Computed values

compound  space group  system  functional  result  measured
CdInLiSe3  Cm  -  r2SCAN  electron band mass 0.18 m₀  -
rhombohedral S  -  -0.75% (11-20) biaxial strain  HSE06+D3  calculated energy gap 3.4 eV  unstrained S (Fddd): band gap = 2.6 eV (300 K)
CoV7  Pm-3  -  optB88-vdW  mean density of states in a window of roughly ±0.2 eV centred on EF 1.212 states/eV per atom  -
ordered Pd5Se0.5S3.5  P1  uniaxially strained by +2% along [010]  OFR2  calculated energy gap 0.0 eV  -
RuO4  C2/c  at 2 GPa  GW (G0W0@r²SCAN)  calculated lowest direct bandgap 5.145 eV  -
8H-CSi  -  (11-20) biaxial strain, ε∥ = -2.4%, ε⊥ = 0  mBJ  calculated energy gap 2.5 eV  unstrained CSi (8-layer polytype, P63mc): band gap = 2.8 eV (optical)
CuO2Sr  Cmcm  uniaxially strained by -2% along [010]  PBEsol  mean density of states in a window of roughly ±0.2 eV centred on EF 0.731 states/eV per atom; maximum spin magnetic moment on a single atom 0.000 μB  -
Ge2Sn2Se3Te  P4mm  -  PET-OMAD-S (machine-learned potential)  volume 25 Å^3/atom  -